First-principles data

Formula; Space group; System; Method; Remark; Result; expt.
TiNbSnC; P63mc; on the lattice of TiNbGaC; r²SCAN+SOC; -; calculated E_g 0.00 eV; -
Mo2Ti3Mn; R-3m; -; HSEsol; -; calculated E_g 0.00 eV; -
tetragonal CoNb4PdTi6; I4/mmm, no. 139; -; MACE-MPA-0 (machine-learned potential); -; lowest optical phonon frequency at Γ (imaginary shown as negative) 70.52 1/cm; -
cubic Al2La6O; Fm-3m, no. 225; -; HSE06; -; "Poisson's ratio (Voigt–Reuss–Hill average) 0.247; v_L (polycrystal) 3.773 km/s; aggregate shear-wave velocity V_S 2.188 km/s; Debye temperature from elastic constants 234.8 K"; -
Heusler AlTiZr2; -; -; r2SCAN; -; magnetic moment 0.62 μB per atom; -
monoclinic Al3Ni; C2/m, no. 12; +1% uniaxial strain along [100]; r2SCAN; without LO-TO splitting; highest Γ-point phonon frequency 409 1/cm; -
monoclinic BaBiSe3; C2/m, no. 12; -; LDA; -; cell volume per atom 32.8 Å3/atom; BaBiSe3 (P212121): volume = 30.14 Å³/atom (diffraction)
cubic Al4NbZr; F-43m, no. 216; -0.5% biaxial strain in the (001) plane; HSE06; -; "average DOS within approximately ±0.2 eV of the Fermi level 0.346 states/eV per atom; elastic strain energy 0.802 meV/atom; mean in-plane stress (negative in compression) -1.581 GPa"; -
rhombohedral Mg4OTe7; R3, no. 146; -; PET-OMAD-S (machine-learned potential); -; cell volume per atom 26.0 Å3/atom; -
cubic GeNi7; Fm-3m, no. 225; -; HSE06; doubtful; cell volume per atom 11.2 Å3/atom; -
V4CN; P-3m1; -; r²SCAN+SOC; -; average DOS within approximately ±0.2 eV of the Fermi level 0.552 states/eV per atom; -
hexagonal GeRu; P6/mmm, no. 191; on the lattice of FeGe; PBEsol; -; magnetic moment 0.00 μB per atom; -
Cs3RbTe2; P-4m2; +0.75% biaxial strain in the (001) plane; HSE06; -; lowest optical phonon frequency at Γ (imaginary shown as negative) 35.54 1/cm; -
AgSbS2; Pnma; -; rVV10; without LO-TO splitting; highest Γ-point phonon frequency 311 1/cm; -
hexagonal MoN4NbTi2; P-6m2, no. 187; -; PBEsol; -; "lowest optical phonon frequency at Γ (imaginary shown as negative) 134.7 1/cm; ab-plane electron-phonon resistivity at 300 K 43.22 uOhm cm; c-axis electron-phonon resistivity at 300 K 247.3 uOhm cm; electron-phonon coupling parameter 0.597; electron MFP at 300 K 2.295 nm"; -
monoclinic O4VZr; Pc, no. 7; -; HSE06; -; maximum local spin moment 0.836 μ_B; -